First-principles data

ZnGeN$_{2}$ (space group P2$_{1}$/c) (+1% strain applied along the [100] axis) was studied in DFT-LDA, where its CBM effective mass equals 0.22 m0.
SiC7 (space group P-43m) (+2% biaxial strain in the (001) plane) was studied in mBJ, where its calculated band gap equals 3.02 eV.
Within GGA-PBE, Ru$_{3}$CoNi$_{8}$ (space group Pmmm) (remark: doubtful: it includes the strain energy of another functional's geometry) is found to have a ΔE$_{f}$ of 0.17 eV per atom.
rock-salt RbF (space group Fm$\bar{3}$m) was studied in GGA-PBEsol, where its cell volume per atom equals 22.1 Å3/atom. In the lab, it shows a volume of 22.43 Å³/atom (diffraction).
Within HSE06@PBE, CdCl$_{2}$ (space group R$\bar{3}$m) (biaxially strained by -1% in the (0001) plane) is found to have a calculated band gap of 4.82 eV. Experimentally, unstrained CdCl2 (R-3m) has a band gap of 6.4 eV (single crystal, near-normal-incidence reflectance).
Within optB88-vdW, Bi$_{2}$S$_{3}$ (space group R$\bar{3}$m) (biaxially strained by +0.75% in the (0001) plane) is found to have a cell volume per atom of 27.1 Å3/atom. When unstrained Bi2S3 (Pnma) is measured, the volume is 25.35 Å³/atom (diffraction).
Within PBE+D4, Al$_{2}$SeS (space group P$\bar{6}$m2) is found to have a CBM effective mass of 0.50 m0.
Within GGA-PBE, Co2NiAgAl4 (space group Pmmm) (-1.5% uniaxial strain along [100], other dimensions held) is found to have a density of states within about 0.2 eV of the Fermi energy of 0.390 states/eV per atom, a spin polarization near E$_{F}$ of 4.73 % and a maximum site-projected spin moment of 0.572 Bohr magnetons.
Within vdW-DF-cx, zinc-blende SiC (-0.5% strain applied along the [001] axis) (remark: doubtful: the result may have an error that comes from the set-up or the analysis) is found to have a CBM effective mass of 0.30 m0. As measured, unstrained SiC (3C, F-43m) has an electron mass of 0.32 m_e (conductivity).
Within HSEsol, CaMn2Sb2 (space group P-3m1) (at 6 GPa) is found to have a maximum site-projected spin moment of 4.170 Bohr magnetons. In experiments on CaMn2Sb2 (P-3m1) at ambient pressure, the ordered moment is 3.46 μB (for Mn, neutron diffraction).
Within rev-vdW-DF2, PbCdSSe (space group P-6m2) is found to have a lattice parameter a of 4.786 Å, a c of 13.35 Å, a mass per unit volume of 5.399 g/cm3 and a mean nearest-neighbour (NN) spacing of 2.680 Å.
Sn2SbBr (space group Amm2) (at 1.5 GPa) was studied in optB86b-vdW, where its calculated band gap equals 0.00 eV.
Within GGA-PBE, Zn$_{5}$Ga (space group R32) is found to have a density of states within about 0.2 eV of the Fermi energy of 0.218 states/eV per atom.
ZrWC (space group P3m1) was studied in GGA-PBE, where its in-plane ρ$_{0}$ × λ (⊥ c) equals 45.29 10⁻¹⁶ Ω m², its ρλ along the c-axis equals 43.87 10⁻¹⁶ Ω m², its Poisson's ratio ν$_{H}$ in the Hill approximation equals 0.334, its longitudinal wave velocity of the polycrystalline aggregate equals 5.470 km s⁻¹, its v$_{t}$ (polycrystal) equals 2.729 km s⁻¹ and its Θ$_{D}$ (elastic) equals 373.9 K.
A 2D sheet of WMoSe$_{4}$ was studied in GGA-PBEsol, where its IP equals 5.03 eV.
Within GGA-PBEsol, NiAs-type ScTe (space group P6$_{3}$/mmc) (biaxially strained by +2% in the (0001) plane) (remark: without LO-TO splitting) is found to have a highest optical phonon frequency at Γ of 222 cm-1.
NiAs-type MnSe (biaxially strained by +2% in the (0001) plane) was studied in SevenNet-l3i5 (machine-learned potential), where its cell volume per atom equals 19.6 Å3/atom. Experiment gives unstrained MnSe (P63mc) a volume of 24.70 Å³/atom (diffraction).
Within r²SCAN, PNbO$_{4}$ (space group Cmmm) is found to have a cell volume per atom of 9.5 Å3/atom.
Within GGA-PBE, Na2TaNbO6 (space group P4/mmm) is found to have a cell volume per atom of 12.6 Å3/atom.
Within PW91, KCu$_{4}$As$_{2}$ (space group R$\bar{3}$m) (biaxially strained by -1.5% in the (0001) plane) is found to have a density of states within about 0.2 eV of the Fermi energy of 0.281 states/eV per atom, an E$_{strained}$ − E$_{unstrained}$ of 4.974 meV/atom and a mean biaxial stress (tension positive) of -2.960 GPa.
NaAuO$_{2}$ (space group C2/m) was studied in r²SCAN, where its mass per unit volume equals 7.866 g/cm3, its mean nearest-neighbour (NN) spacing equals 2.111 Å, its lattice parameter a equals 6.534 Å, its length of lattice vector b equals 3.021 Å, its c equals 6.115 Å and its conventional-cell β equals 118.2 °.
LiBiI$_{4}$ (space group Imma) (+1% (001) biaxial strain, out-of-plane dimension fixed) was studied in r²SCAN, where its CBM effective mass equals 0.41 m0.
Al$_{2}$NP (space group P3m1) (biaxially strained by -1% in the (0001) plane) was studied in GGA-PBEsol, where its out-of-plane strain ε$_{⊥}$ for the (0001) orientation equals 0.556 %.
Within PBE0@PBE, La$_{5}$YO$_{9}$ (space group P3m1) (+1.5% (11$\bar{2}$0) biaxial strain, out-of-plane dimension fixed) (remark: doubtful) is found to have a calculated min. direct gap of 6.572 eV.